Calculated properties

r2SCAN+rVV10 run on NaAl3N6 [Pmn21] finished: density = 2.80 g/cm³, energy above competing phases = 137 meV/atom, cohesive energy = 5.05 eV/atom
r2SCAN+rVV10 run on La2Sr3Ge2S4 [R-3m] finished: density = 4.73 g/cm³, energy above competing phases = 18 meV/atom, cohesive energy = 5.16 eV/atom, states at Fermi level = 0.21 per eV per atom
DFT (r2SCAN) run on Sc7Se6S [R-3] finished: density = 4.85 g/cm³, energy above competing phases = 25 meV/atom, states at Fermi level = 0.39 per eV per atom
DFT (r2SCAN) run on Ru3Ti2Ge [P-3m1] finished: density = 9.33 g/cm³, energy above competing phases = -6 meV/atom, cohesive energy = 6.15 eV/atom
DFT (r2SCAN) run on Sc2O3 [R-3c] finished: density = 3.92 g/cm³, energy above competing phases = 37 meV/atom, cohesive energy = 7.14 eV/atom [expt.: Sc2O3 (Ia-3): density 3.88 g/cm³, cohesive energy 7.03 eV per atom (with the zero-point motion left in, extrapolated to 0 K, from enthalpies of formation and atomisation)]
r2SCAN+D4 run on Cu2Li4Te3 [P-3m1] finished: density = 4.76 g/cm³
DFT (r2SCAN) run on Ga2Pt2O7 [C2/m] finished: density = 7.27 g/cm³, energy above competing phases = 37 meV/atom, cohesive energy = 4.61 eV/atom
DFT (r2SCAN) run on SnAs2 [Pnnm] finished: density = 5.94 g/cm³, energy above competing phases = 61 meV/atom, cohesive energy = 2.99 eV/atom, states at Fermi level = 0.31 per eV per atom
DFT (r2SCAN) run on MgZn2-type Tc2Y finished: density = 8.60 g/cm³, energy above competing phases = -134 meV/atom, cohesive energy = 5.72 eV/atom, states at Fermi level = 1.14 per eV per atom
DFT (r2SCAN) run on HgCsCl3 [Pnma] finished: density = 4.18 g/cm³, energy above competing phases = 63 meV/atom, cohesive energy = 2.39 eV/atom
DFT (r2SCAN) run on AgMn4O8 [P2/m] finished: density = 5.53 g/cm³, energy above competing phases = 9 meV/atom, cohesive energy = 4.81 eV/atom
DFT (r2SCAN) run on Sn2Pb2Cu4Li7Na [P-42m] finished: density = 6.18 g/cm³, energy above competing phases = 55 meV/atom, cohesive energy = 2.74 eV/atom, states at Fermi level = 0.27 per eV per atom
DFT (r2SCAN) run on AlSi4C4N [Cmc21] finished: density = 3.23 g/cm³, energy above competing phases = 27 meV/atom, cohesive energy = 6.29 eV/atom
r2SCAN+rVV10 run on SiTe [C2/m] finished: density = 4.16 g/cm³, energy above competing phases = 118 meV/atom, cohesive energy = 3.62 eV/atom, states at Fermi level = 0.11 per eV per atom
DFT (r2SCAN) run on Fe3Ni2Pd6Si2 [I-43m] finished: density = 9.49 g/cm³, energy above competing phases = 104 meV/atom, cohesive energy = 4.71 eV/atom, states at Fermi level = 0.40 per eV per atom
DFT (r2SCAN) run on SnV2C MAX phase finished: density = 7.14 g/cm³, energy above competing phases = 44 meV/atom, cohesive energy = 5.44 eV/atom, states at Fermi level = 0.56 per eV per atom